Simulation summary

Calculations on HfPtSi₂ (Pmn2₁, #31) with rev-vdW-DF2 yield a calculated energy gap of 0.00 eV.

Calculations on tungsten trisulphide (Pm-3m, #221) (+4.5% biaxial strain in the (001) plane) with r2SCAN yield a V/N of 27.3 A^3/atom.

Calculations on VTaC₂ (I4₁/amd, #141) (+1% uniaxial strain along [100]) with PET-OMat-S (machine-learned potential) yield a V/N of 10.3 A^3/atom.

Calculations on MoZn₃ (Pm-3m, #221) with PBE yield an electronic density of states near the Fermi level (within about 0.2 eV) of 0.258 states/eV per atom, a Voigt–Reuss–Hill shear modulus of 75.89 GPa, an E_Hill of 192.3 GPa, a single-crystal elastic constant C11 of 210.9 GPa, a single-crystal elastic constant C12 of 101.2 GPa and a single-crystal elastic constant C44 of 94.36 GPa.

Calculations on Ru4GeSi3 (R3) with SevenNet-0 (machine-learned potential) yield a bulk elastic modulus of 46 GPa.

Calculations on SnSi6Ge7 (R3) (-1.6% biaxial strain in the (0001) plane) with vdW-DF2 yield a calculated energy gap of 0.75 eV.

With PET-MAD-S 1.6 (machine-learned potential), we obtain for Cs₂In₂Br₃F₃ (R3m, #160) (remark: without LO-TO splitting) a top zone-centre optical mode of 411 cm⁻¹.

In experiments on MgTa2O6 (P42/mnm), a = 4.719, c = 9.213 Å (polycrystal, X-ray diffraction). Calculations on magnesium tantalate (P4₂/mnm, #136) with PBEsol yield a cell length a of 4.728 Å, a lattice constant c of 9.181 Å, a ρ of 7.802 g cm⁻³, a mean nearest-neighbour distance of 1.991 Å, a shortest Ta–neighbor distance in the first coordination shell of 1.975 Å and a maximum first-shell bond length around tantalum of 1.997 Å.

Calculations on CdHgO2 (P4/mmm) (+2.4% biaxial strain in the (001) plane) with r2SCAN yield an electronic density of states near the Fermi level (within about 0.2 eV) of 0.127 states/eV per atom.

Calculations on PbSi5Ge6 (P3m1) (+1.5% uniaxial strain along [0001]) with r2SCAN yield an avg. transverse strain εT of -0.241 %.

Experiment gives unstrained Ni (fcc, Fm-3m) an ordered moment of 0.6 μB (for Ni, 0 K, neutron diffraction). Calculations on Ni (Fm-3m) (-0.75% biaxial strain in the (001) plane) with r2SCAN yield an electronic density of states near the Fermi level (within about 0.2 eV) of 1.315 states/eV per atom, a mean carrier speed at the Fermi energy of 3.350 10⁵ m/s, a spin polarization ratio near the Fermi energy of -77.81 % and a largest atomic spin magnetic moment of 0.736 μB.

Calculations on ordered Ga₀.₈Al₀.₂As (Imm2, #44) with SevenNet-0 (machine-learned potential) (remark: without LO-TO splitting) yield a top zone-centre optical mode of 307 cm⁻¹.